First-principles data

Ga2In2ScN5 (No. 160); HSE06 hybrid DFT; length of lattice vector a: 3.369 angstrom; unit-cell edge length c: 41.51 angstrom; volumetric mass density: 5.909 g/cc; mean nearest-neighbor separation: 2.029 angstrom
gallium (Ga) (No. 63), P = 9 GPa; DFT (PBEsol); length of lattice vector a: 2.645 angstrom; unit-cell edge length c: 3.138 angstrom; volumetric mass density: 7.117 g/cc; mean nearest-neighbor separation: 2.607 angstrom; shortest Ga–neighbor distance in the first coordination shell: 2.607 angstrom; longest Ga–neighbour distance in the first coordination sphere: 2.755 angstrom [experiment: Ga (Cmcm): a = 2.9, b = 8.13, c = 3.17 Å (257 K, diffraction, on the paper's own axes); Ga (complex, Cmce) at ambient pressure: density = 5.91 g/cm³ (298 K)]
Al3AsSb2 (No. 156), P = 2 GPa; r2SCAN meta-GGA; length of lattice vector a: 4.210 angstrom; unit-cell edge length c: 10.33 angstrom; volumetric mass density: 4.181 g/cc; mean nearest-neighbor separation: 2.542 angstrom; shortest Sb–neighbor distance in the first coordination shell: 2.609 angstrom; longest Sb–neighbour distance in the first coordination sphere: 2.644 angstrom
AlGa2P2As (No. 119), (001) in-plane biaxial strain of -2.25%; r2SCAN meta-GGA; length of lattice vector a: 3.824 angstrom; unit-cell edge length c: 16.89 angstrom; volumetric mass density: 4.078 g/cc; mean nearest-neighbor separation: 2.365 angstrom; shortest Ga–neighbor distance in the first coordination shell: 2.356 angstrom; longest Ga–neighbour distance in the first coordination sphere: 2.411 angstrom
AuScO2 (No. 166), (0001) in-plane biaxial strain of +3%; r2SCAN meta-GGA; length of lattice vector a: 3.343 angstrom; unit-cell edge length c: 17.97 angstrom; volumetric mass density: 7.848 g/cc; mean nearest-neighbor separation: 2.066 angstrom; shortest Au–neighbor distance in the first coordination shell: 2.037 angstrom; longest Au–neighbour distance in the first coordination sphere: 2.037 angstrom
α-NaFeO2-type SrHfN2 (R-3m), -1% biaxial strain in the (0001) plane; r2SCAN meta-GGA; length of lattice vector a: 3.303 angstrom; unit-cell edge length c: 17.78 angstrom; volumetric mass density: 8.724 g/cc; mean nearest-neighbor separation: 2.333 angstrom; shortest Sr–neighbor distance in the first coordination shell: 2.616 angstrom; longest Sr–neighbour distance in the first coordination sphere: 2.616 angstrom [experiment: unstrained SrHfN2 (R-3m): a = 3.345, c = 17.678 Å (powder X-ray diffraction)]
MoW3N4 (No. 6); r2SCAN meta-GGA; length of lattice vector a: 5.041 angstrom; lattice parameter b: 2.911 angstrom; unit-cell edge length c: 6.373 angstrom; volumetric mass density: 12.49 g/cc; mean nearest-neighbor separation: 1.986 angstrom; conventional unit cell angle β: 90.04 deg
silver aluminum sulfide (AgAlS2) (No. 115); r2SCAN meta-GGA; length of lattice vector a: 3.730 angstrom; unit-cell edge length c: 6.094 angstrom; volumetric mass density: 3.898 g/cc; mean nearest-neighbor separation: 2.344 angstrom; mean interatomic distance between silver and its 4 nearest neighbouring atoms: 2.555 angstrom [experiment: AgAlS2 (chalcopyrite, I-42d): density = 3.94 g/cm³]
Ga4PSb3 (No. 8), (001) in-plane biaxial strain of -2.4%; r2SCAN meta-GGA; length of lattice vector a: 15.28 angstrom; lattice parameter b: 4.103 angstrom; unit-cell edge length c: 7.319 angstrom; volumetric mass density: 5.454 g/cc; mean nearest-neighbor separation: 2.491 angstrom; shortest Ga–neighbor distance in the first coordination shell: 2.398 angstrom
CaSn2Se3 (P-3m1); HSE06 hybrid DFT; length of lattice vector a: 4.251 angstrom; unit-cell edge length c: 10.47 angstrom; volumetric mass density: 5.212 g/cc; mean nearest-neighbor separation: 2.999 angstrom
GaBNSb (No. 156), (0001) in-plane biaxial strain of +2.4%; r2SCAN meta-GGA; length of lattice vector a: 3.539 angstrom; unit-cell edge length c: 5.801 angstrom; volumetric mass density: 5.710 g/cc; mean nearest-neighbor separation: 1.878 angstrom; shortest B–neighbor distance in the first coordination shell: 1.558 angstrom; longest B–neighbour distance in the first coordination sphere: 1.558 angstrom
Cd3BeTe4 (No. 121); r2SCAN meta-GGA; length of lattice vector a: 6.336 angstrom; unit-cell edge length c: 12.58 angstrom; volumetric mass density: 5.633 g/cc; mean nearest-neighbor separation: 2.610 angstrom
Cd3In2GaSb3S3 (Cm); r2SCAN meta-GGA; length of lattice vector a: 7.592 angstrom; lattice parameter b: 13.16 angstrom; unit-cell edge length c: 7.478 angstrom; volumetric mass density: 5.186 g/cc; mean nearest-neighbor separation: 2.548 angstrom; conventional unit cell angle β: 109.7 deg
ZrIrCu (Cmcm); r2SCAN meta-GGA; length of lattice vector a: 4.186 angstrom; lattice parameter b: 9.191 angstrom; unit-cell edge length c: 5.102 angstrom; volumetric mass density: 11.74 g/cc; mean nearest-neighbor separation: 2.629 angstrom; shortest Zr–neighbor distance in the first coordination shell: 2.720 angstrom
Zn2Rb2OSe2 (No. 12), -1% uniaxial strain parallel to [100]; r2SCAN meta-GGA; length of lattice vector a: 12.22 angstrom; lattice parameter b: 4.084 angstrom; unit-cell edge length c: 7.819 angstrom; volumetric mass density: 4.716 g/cc; mean nearest-neighbor separation: 2.368 angstrom; shortest O–neighbor distance in the first coordination shell: 1.883 angstrom
WO3 (P-421m), +1.5% biaxial strain in the (001) plane; DFT (PBEsol); length of lattice vector a: 7.689 angstrom; unit-cell edge length c: 3.794 angstrom; volumetric mass density: 6.867 g/cc; strain along the (001) plane normal: -2.110 % [experiment: unstrained WO3 (P21/c): density = 7.16 g/cm³ (specific gravity)]